r2SCAN+D4 run on mercury thioindate (space group Fd-3m, No. 227) finished: cell length a = 10.901 Å; vs lab value: a = 10.83 Å (spinel)
r2SCAN0 run on SrCd2Sb2 (space group P-3m1) finished: cell length a = 4.731 Å, lattice parameter c = 7.868 Å; vs lab value: a = 4.709, c = 7.822 Å (diffraction)
DFT (r2SCAN) run on rock salt magnesium monosulfide (space group Fm-3m, No. 225) finished: cell length a = 5.204 Å; vs lab value: a = 5.19 Å (NaCl, 298 K)
vdW-DF2 run on cubic trivanadium silicide finished: cell length a = 4.771 Å; vs lab value: a = 4.71 Å (A15, Cr3Si type)
AM05 run on HoAu3 (space group Pmmn, No. 59) finished: cell length a = 4.948 Å, unit cell dimension b = 6.002 Å, lattice parameter c = 5.074 Å; vs lab value: a = 4.966, b = 6.06, c = 5.086 Å (diffraction, on the paper's own axes)
PBE+D3 run on CdCl2-type nickelous chloride (remark: D3 may have made this false) finished: cell length a = 3.453 Å, lattice parameter c = 17.057 Å; vs lab value: a = 3.483 Å (CdCl2 type)
BLYP run on wurtzstannite copper cadmium germanium sulfide finished: cell length a = 7.930 Å, unit cell dimension b = 6.777 Å, lattice parameter c = 6.486 Å; vs lab value: a = 7.692, b = 6.555, c = 6.299 Å (diffraction, on the paper's own axes)
DFT (LDA) run on wolframite InTaO4 (space group P2/c) finished: cell length a = 4.796 Å, unit cell dimension b = 5.746 Å, lattice parameter c = 5.118 Å, interaxial angle β = 91.14 °; vs lab value: a = 4.826, b = 5.775, c = 5.155 Å (wolframite, powder XRD, on the paper's own axes)
SCAN run on NaYbP2S6 (space group P-1, No. 2) finished: cell length a = 6.911 Å, unit cell dimension b = 7.092 Å, lattice parameter c = 9.106 Å, lattice angle α = 87.01 °, interaxial angle β = 88.07 °, lattice angle γ = 88.32 °
vdW-DF-cx run on BaFe2Se3 (space group Pnma, No. 62) finished: cell length a = 11.418 Å, unit cell dimension b = 5.331 Å, lattice parameter c = 8.978 Å; vs lab value: a = 11.883, b = 5.414, c = 9.141 Å (5 K, diffraction, on the paper's own axes)
r2SCANh run on Ba3V4O13 (space group C2/c, No. 15) finished: cell length a = 15.932 Å, unit cell dimension b = 8.873 Å, lattice parameter c = 10.227 Å, interaxial angle β = 111.64 °; vs lab value: a = 16.107, b = 8.949, c = 10.171 Å (powder XRD, on the paper's own axes)
r2SCAN+D3 run on δ-tungsten monocarbide finished: cell length a = 2.904 Å, lattice parameter c = 2.829 Å; vs lab value: a = 2.906, c = 2.837 Å (X-ray diffraction)
MS2 run on bcc elemental barium finished: cell length a = 5.030 Å; vs lab value: a = 5.023 Å (α, cI2, 298 K)
DFT (LDA) run on C54 titanium disilicide finished: cell length a = 4.725 Å, unit cell dimension b = 8.124 Å, lattice parameter c = 8.439 Å; vs lab value: a = 4.8, b = 8.27, c = 8.55 Å (quoted from Rosenkranz and Frommeyer, on the paper's own axes)
PBE0 run on dipotassium peroxide (space group Cmce, No. 64) finished: cell length a = 6.718 Å, unit cell dimension b = 6.981 Å, lattice parameter c = 6.486 Å; vs lab value: a = 6.736, b = 7.001, c = 6.479 Å (diffraction, on the paper's own axes)
DFT (LDA) run on K2CuGa3Se6 (space group C2/c, No. 15) finished: cell length a = 10.839 Å, unit cell dimension b = 10.855 Å, lattice parameter c = 20.289 Å, interaxial angle β = 97.74 °